Computed values

Crystal, Symmetry, System, Method, Remark, Result, experimental value
cadmium zinc oxide (CdZn3O4), R3m, -, MACE-MPA-0 (machine-learned potential), -, bulk modulus 113 GPa, -
CuAu-ordered AlAs2Ga, -, -1% strain applied along the [001] axis, LDA, without LO-TO splitting, highest zone-center phonon 374 cm⁻¹, -
PtSe2, -, sheet, r2SCAN, -, ionization energy 5.96 eV, -
intermetallic RuCoAl2, P4/mmm, -, SevenNet-l3i5 (machine-learned potential), without LO-TO splitting, highest zone-center phonon 347 cm⁻¹, -
LaYO3, P3m1, -, MACE-MPA-0+D3(BJ) (machine-learned potential), -, volume 14.9 Å³ per atom, -
rubidium platinum carbide (Rb2PtC2), P-3m1, -, PBEsol, -, computed smallest direct gap 1.090 eV, -
aluminum indium arsenide (Al3InAs4), P-43m, -0.5% strain applied along the [110] axis, r2SCAN, -, volume 24.1 Å³ per atom, -
alpha-quartz O2Si, -, "+3% strain along the [1-100] axis, no transverse cell relaxation", HSE06, -, computed smallest direct gap 7.700 eV, "unstrained O2Si (P42/mnm): optical gap 8.75 eV (single crystal, 290 K, optical absorption threshold)"
GaInO3 II, -, -, PBE, -, volume 12.1 Å³ per atom, volume 11.42 Å³/atom (diffraction)
indium gallium aluminum phosphide (In4GaAlP6), Cm, +3% strain applied along the [100] axis, PBEsol, -, volume 23.8 Å³ per atom, -
Ag2PdAl, F-43m, -, PBEsol, -, formation energy -0.30 eV per atom, -
C2Si, P3m1, -, PBE, -, shear modulus (Hill average) 198.7 GPa; Young's modulus (Hill average) 466.9 GPa; elastic constant C11 486.9 GPa; elastic constant C12 127.1 GPa; elastic constant C13 66.88 GPa, -
Cd2SeTe, R-3m, -, LDA, -, formation energy -0.34 eV per atom, -
Pb5Se2Te3, C2/m, -0.5% biaxial strain parallel to (001), GFN1-xTB (tight binding), -, volume 28.2 Å³ per atom, -
intermetallic AuCu2Sn, Amm2, +0.5% biaxial strain parallel to (001), LDA, -, density of states within about 0.2 eV of the Fermi level 0.285 states/eV per atom, -
manganese rhodium carbide (Mn2RhC2), Cmcm, -, PBE, -, volume 9.9 Å³ per atom, -